formula & space group & system & functional & remark & volume [Å³ per atom] & lab value \\
\hline
CdZnSn2O6 & R3 & R3 order with 50% unlike pairs & PBEsol & - & 12.2 & - \\
wurtzite ZnS & P63mc & -1.2% uniaxial strain along [11-20] & PBEsol+D3(BJ) & - & 19.0 & unstrained ZnS (P63mc): volume = 19.81 Å³/atom (diffraction) \\
monoclinic GeSi2 & No. 12 & - & PBE & - & 21.5 & - \\
monoclinic SnWO5 & No. 6 & P = 15 GPa & PET-OMat-S (machine-learned potential) & - & 12.5 & - \\
trigonal Sn2SbI & No. 156 & - & PBEsol & - & 37.4 & - \\
Al4Sb3P & P-43m & +3% uniaxial strain along [111] & PBEsol & - & 27.3 & - \\
trigonal ZrSn3Se8 & No. 164 & - & rVV10 & - & 26.8 & - \\
melilite-type Sr2MgGe2O7 & - & - & rigid-ion Morse (force field) & - & 15.7 & - \\
tetragonal TiNbO4 & No. 119 & P = 7.5 GPa & PBEsol & - & 11.3 & - \\
rhombohedral ordered GaP0.6As0.4 & No. 160 & (0001) plane strained biaxially by +1.2% & PET-MAD-S 1.6+D3(BJ) (machine-learned potential) & - & 21.3 & - \\
rhombohedral MoMn & No. 166 & - & PBE & not the ground state; doubtful & 14.0 & - \\
monoclinic Co2PtNiSi4 & No. 6 & - & PBEsol & - & 12.4 & - \\
Ag2GaAlO4 & P-3m1 & - & PBEsol & - & 11.5 & - \\
tetragonal ordered Zr0.5Ti0.5O2 & No. 119 & - & r²SCAN & - & 12.9 & - \\
Pb2ZrSnO6 & R3m & - & r²SCAN & - & 14.3 & - \\
In2GaP3 & Imm2 & -1.6% uniaxial strain along [001] & PBEsol & - & 23.4 & - \\
tetragonal FeNi2 & No. 139 & - & AM05 & - & 10.6 & - \\
orthorhombic RuTeSe & No. 31 & - & r²SCAN & - & 20.8 & - \\
monoclinic Nb2CrSe4 & No. 12 & uniaxial [100] strain of -1% & GFN1-xTB (tight binding) & - & 17.0 & unstrained Nb2CrSe4 (C2/m): volume = 19.17 Å³/atom (diffraction) \\
rhombohedral LaBiFe2O6 & No. 146 & - & PBEsol & doubtful & 11.3 & - \\
monoclinic ZrTiWSi6 & No. 3 & - & LAK & - & 14.7 & - \\
cubic SnSe2O6 & No. 205 & - & PBEsol & - & 15.5 & - \\
MnP-type FeAs & No. 62 & - & PET-OMat-S (machine-learned potential) & - & 13.4 & volume = 13.81 Å³/atom (diffraction) \\
orthorhombic TiNb & No. 65 & (010) plane strained biaxially by +2% & PBE & - & 17.8 & - \\